1. (112̄0) rhombohedral ZnMn₂C surface in R3̄m, film thickness 8.4 Å: HISS (remark: doubtful) work function 4.14 eV
2. MgMnRhPt in F-43m: PBEsol+SOC net magnetic moment 1.05 μB/atom
3. (110) cubic CoMoTaTi surface in F4̄3m, film thickness 8.7 Å: PBEsol density of states within about 0.2 eV of the Fermi level 0.852 states/eV per atom
4. Rb2PdBr4Cl2 in I4/mmm, neutral Cl vacancy, 36-atom cell: r2SCAN mean outward shift of the defect site's first shell of neighbours 0.027 Å, largest shift of a host atom 0.170 Å
5. triclinic In₂AgPo₃At in P1, Zn atom occupying an In lattice site (Zn_In) (next to 4 Po), 1 out of 8: PET-MAD-S 1.6 (machine-learned potential) substitution energy 0.41 eV
6. tetragonal Fe₄MnHf₅ in P4/mmm: HSE06 calculated band gap 0.00 eV
7. CdAs2 in Pna21: PBEsol volume 27.0 Å³/atom
8. Ca2CdAs2 in Cmc21, (010) surface, 16.2 Å film: GAM calculated band gap 0.54 eV; vs experiment: bulk Ca2CdAs2 (Cmc21): band gap 1.0 eV (UV/vis absorption)
9. tetragonal Pd₂BaGeAs in I4/mmm: PET-OMAD-S (machine-learned potential) bulk modulus 88 GPa
10. Tl2MnSnCl6 in R-3, (11-20) surface, 3.7 Å film: PBEsol+SOC (remark: not the ground state) electron affinity 4.18 eV
11. Ni2Ge in P63/mmc, Pt substituting for Ni (14-fold site), 1 in 24: r2SCAN density of states within about 0.4 eV of the Fermi level 0.547 states/eV per atom
12. (010) monoclinic Sn₂ZnSr surface in P2₁/m, film thickness 11.3 Å: PET-MAD-S 1.6 (machine-learned potential) surface energy 0.61 J/m2
13. hexagonal BiAgBa in P6₃/mmc: LAK (remark: doubtful: the gap is so narrow that the bands may be crossed or inverted) calculated smallest direct gap 0.048 eV
14. rhombohedral Ga₄CuNi₂Y in R3̄m: PBEsol formation energy -0.44 eV/atom
15. beta-Y₂Si₂O₇, Ta atom occupying an Y lattice site (Ta_Y), 1 out of 6: r2SCAN net spin moment of the cell 2 μB, largest spin moment on one atom 1.025 μB
16. Ru₂YbSi₂, (100) film, ~8 Å thick, outermost Ru replaced by Co: HSE06 (remark: doubtful) work function 4.12 eV
17. (112̄0) trigonal Al₃GaAs₃Sb surface in P3m1, film thickness 4.1 Å: LDA (remark: doubtful: it includes the strain energy of another functional's geometry) surface energy 0.66 J/m2
18. IrLaGeN, (100) film, ~10 Å thick, indexed on the ordered crystal's axes: HSE06 calculated band gap 0.00 eV
19. monoclinic Ni₂PtCo₄ in Cm: PET-OMat-S (machine-learned potential) volume 11.8 Å³/atom
20. hexagonal Ag₃Pt₂La in P6/mmm, neutral Ag-on-Pt antisite (Ag_Pt), 36-atom simulation cell, with respect to the elemental phases: optB86b-vdW (remark: doubtful: it includes the strain energy of another functional's geometry) formation energy 0.51 eV
21. monoclinic SnCl₂ in C2/m: r2SCAN+rVV10 hole mass (harmonic mean over directions) 1.571 m_e
22. tetragonal Al₅Ag₃ in P4mm, Ge atom occupying an Al lattice site (Ge_Al) (site 5 of 5), 1 out of 20: r2SCAN density of states within about 0.4 eV of the Fermi level 0.318 states/eV per atom
23. Sc2InN in P63/mmc: r2SCAN calculated band gap 0.00 eV
24. orthorhombic Sc₂S₂BrI in Pmm2: HSE06+D3 volume 28.3 Å³/atom
25. (101̄1) hexagonal Pt₂Te surface in P6₃/mmc, film thickness 12.6 Å: r2SCAN+SOC (remark: doubtful: it includes the strain energy of another functional's geometry) surface energy 1.08 J/m2
26. orthorhombic Sn₅Ge₃O₈ in Pmm2: rev-vdW-DF2 (remark: without LO-TO splitting) highest zone-center phonon frequency 532 cm-1
27. NbMo2Si6 in C222, neutral Nb-on-Mo antisite, 36-atom cell: HSEsol density of states within about 0.4 eV of the Fermi level 0.217 states/eV per atom
28. Sr2SnS3 in C2/c, (001) surface, 4.0 Å film: HSE06 ionization energy 4.13 eV
29. L12 Pt₃Mg: PBEsol density of states within about 0.2 eV of the Fermi level 0.866 states/eV per atom, mean Fermi velocity 4.516 10⁵ m/s
30. tetragonal NiBa₃N₂O in P4/mmm: r2SCAN largest spin moment on one atom 1.080 μB
31. tetragonal GaIn₄Ti₅ in P4/mmm: r2SCAN+D3(BJ)-ATM density of states within about 0.2 eV of the Fermi level 0.687 states/eV per atom
32. Ni₅Mn, (10-10) film, ~7 Å thick ({11-20} of the parent hexagonal lattice): HSE06 net magnetic moment 1.33 μB/atom